Calculated properties

Hf2PtS5Se (space group P3m1), +2% uniaxial strain along [1-100] by PET-MAD-S 1.6+D3(BJ) (machine-learned potential) => cell volume per atom 21.6 A^3/atom
ordered Mg$_{2.5}$Cd$_{0.5}$Pt$_2$Au (space group I4/mmm), at 5 GPa by DFT-PBEsol => cell volume per atom 15.6 A^3/atom
CoHf$_2$N (space group Cmcm), uniaxial [010] strain of -0.8% by DFT-r2SCAN => cell volume per atom 13.7 A^3/atom
Sc3HfGa2C2 (space group P3m1) by DFT (LDA) => cell volume per atom 16.0 A^3/atom
Zn$_2$Ti$_3$Ge (space group P4/mmm) by DFT-PBEsol => cell volume per atom 14.9 A^3/atom
NaBrF$_2$ (space group P6$_3$/mmc), at 16 GPa by DFT-r2SCAN => cell volume per atom 13.8 A^3/atom
ScYGe$_2$ (space group Amm2) by DFT-r2SCAN => cell volume per atom 21.0 A^3/atom
Ga$_2$InTe$_2$Se (space group Cm) by rVV10 => cell volume per atom 31.6 A^3/atom
cinnabar (HgS) (space group P3221), +1.5% uniaxial strain along [0001] by PET-OMAD-S+D3(BJ) (machine-learned potential) => cell volume per atom 21.6 A^3/atom [measured: unstrained HgS (P3221): volume 23.55 Å³/atom (diffraction)]
ordered Ba$_{0.25}$Ca$_{0.75}$Ge$_2$ (space group R32) by DFT-r2SCAN => cell volume per atom 24.7 A^3/atom
CsNbO3 (space group P4mm) by TPSSh => cell volume per atom 18.2 A^3/atom [measured: CsNbO3 (P21/c): volume 18.67 Å³/atom (diffraction)]
GeSSe (space group Cmmm) by rVV10 => cell volume per atom 26.0 A^3/atom
ordered Mg$_{0.2}$Cd$_{0.4}$Zn$_{0.4}$Te (space group Imm2) by DFT-PBEsol => cell volume per atom 31.4 A^3/atom
GaAuZr$_2$ (space group Pmm2) by PET-OMat-S (machine-learned potential) => cell volume per atom 19.5 A^3/atom
Zn$_2$IrAg (space group I$\bar{4}$m2) by r²SCAN+SOC => cell volume per atom 14.6 A^3/atom
SnAg$_2$MgSe$_4$ (space group P$\bar{4}$2m), uniaxial [001] strain of +1.5% by DFT-r2SCAN => cell volume per atom 27.5 A^3/atom
TaRhNiMn (space group I-4m2) by DFT-r2SCAN (remark: not the ground state) => cell volume per atom 13.9 A^3/atom
AuCuY$_{10}$ (space group I4/mmm) by PET-OMat-S (machine-learned potential) => cell volume per atom 29.2 A^3/atom
AsTeS$_2$ (space group P1) by rVV10 => cell volume per atom 28.5 A^3/atom
cubic spinel zinc gallate, uniaxial [111] strain of -1% by PET-OMat-S (machine-learned potential) => cell volume per atom 10.8 A^3/atom
AlRh$_2$Mg (space group P4/mmm) by r²SCAN+rVV10 => cell volume per atom 13.8 A^3/atom
α-VSr$_2$O$_4$ by DFT-PBEsol => cell volume per atom 12.8 A^3/atom [measured: volume 13.22 Å³/atom (diffraction)]
CuTiZr (space group Imma) by DFT-r2SCAN => cell volume per atom 17.2 A^3/atom
TiPdSi (space group Pnma) by DFT-PBEsol => cell volume per atom 14.5 A^3/atom
Sn$_2$CdAs$_2$ (space group R$\bar{3}$m) by DFT-HSE06 => cell volume per atom 24.6 A^3/atom
V$_2$InYO$_8$ (space group I$\bar{4}$) by DFT-r2SCAN => cell volume per atom 11.4 A^3/atom
tetragonal diiron boride, at 8 GPa by SOGGA => cell volume per atom 8.3 A^3/atom [measured: Fe2B (I4/mcm) at ambient pressure: volume 9.24 Å³/atom (diffraction)]
copper germanium telluride (Cu$_2$GeTe$_3$) (space group Imm2), biaxially strained by -1% in the (010) plane by PET-MAD-S 1.6 (machine-learned potential) => cell volume per atom 26.5 A^3/atom
ZnPtHfMg (space group F$\bar{4}$3m), at 10 GPa by optPBE-vdW => cell volume per atom 16.2 A^3/atom
Ba$_4$LiB$_3$N$_6$ (space group Im$\bar{3}$m) by DFT (LDA) => cell volume per atom 16.4 A^3/atom
PdNi$_2$S$_4$ (space group Cmmm), at 12 GPa by MS1 => cell volume per atom 14.1 A^3/atom
HgAg$_2$SiSe$_4$ (space group I$\bar{4}$2m) by PET-MAD-S 1.6 (machine-learned potential) => cell volume per atom 25.9 A^3/atom